Simulation summary

| Formula | Symmetry | Theory | V/N [A^3/atom] | experimental value |
|---|---|---|---|---|
| Sb2SeS2 | C2/m | r2SCAN+rVV10 | 26.5 | - |
| HfIrAl5 | P4/mmm | r2SCAN | 16.8 | - |
| intermetallic Ti2AlSn3 | Amm2 | r2SCAN | 19.7 | - |
| intermetallic BaAg3 | Pmmn | r2SCAN | 27.1 | - |
| thallium lead bismuth selenide (Tl3Pb2BiSe6) | C2/m | r2SCAN+rVV10 | 28.3 | - |
| Rb5PSe4F2 | Amm2 | r2SCAN+rVV10 | 32.8 | - |
| Co3Pa(BO3)4 | C2 | r2SCAN+U | 10.1 | - |
| La3In2 | Immm | r2SCAN | 32.2 | - |
| intermetallic YMg11Pt | C2/m | r2SCAN | 21.9 | - |
| intermetallic NbRhPt | Cmcm | r2SCAN | 15.5 | - |
| calcium cobalt carbide (Ca2CoC4) | Ibam | r2SCAN | 13.9 | - |
| copper iron rhodium oxide (CuFeRhO4) | P4_122 | r2SCAN+U | 10.7 | - |
| nickel platinum germanide (Ni8PtGe2) | Immm | r2SCAN | 11.8 | - |
| SrCa3Ti4O12 | Pm | r2SCAN | 11.4 | - |
| MgUF5 | C2/c | r2SCAN+U | 15.8 | - |
| La3Cu4Si4 | Immm | r2SCAN | 19.4 | - |
| magnesium neptunium chloride (MgNpCl6) | R-3 | r2SCAN+rVV10 | 25.4 | - |
| Na3PaPu2N6 | C2/m | r2SCAN | 15.0 | - |
| Ba2V(BO3)2 | C2/m | r2SCAN+U | 12.8 | - |
| intermetallic WRhIr4 | Cmmm | r2SCAN | 14.3 | - |
| C15 LuNi2 | - | r2SCAN | 14.3 | volume = 14.69 Å³/atom (diffraction) |
| nickel palladium aluminum arsenide (NiPd4AlAs) | P4/mmm | r2SCAN | 14.7 | - |
| NaH2SI | Pmma | r2SCAN+rVV10 | 23.4 | - |
| palladium gold selenide (PdAuSe2) | R-3m | r2SCAN | 23.2 | - |
| Y4C2Se | R-3m | r2SCAN+rVV10 | 21.6 | - |
| cesium strontium lead bromide (Cs2SrPbBr6) | P4/mmm | r2SCAN+rVV10 | 41.1 | - |
| Sc6AsS4 | Cmcm | r2SCAN | 18.6 | - |
| intermetallic ScRh7 | Fm-3m | r2SCAN | 14.2 | - |
| intermetallic Ca2Pd2Zn | C2/c | r2SCAN | 21.3 | - |
| MnSi4P4 | P1 | r2SCAN | 16.4 | - |
| lanthanum gold arsenide (La6AuAs5) | C2/m | r2SCAN+rVV10 | 29.4 | - |
| TiVB | Cmcm | r2SCAN | 11.9 | - |